Simulation summary

Within DFT-PBE, CeB3C3 (R3m) (+3% biaxial strain in the (0001) plane) is found to have a net moment of 0.02 μB/atom.

In the lab, unstrained SnO (P4/nmm) shows a volume of 17.48 Å³/atom (diffraction). romarchite (tin(II) oxide) (-1.5% isotropic strain within the (001) plane) was studied in DFT (LDA), where its volume equals 16.6 Å³/atom.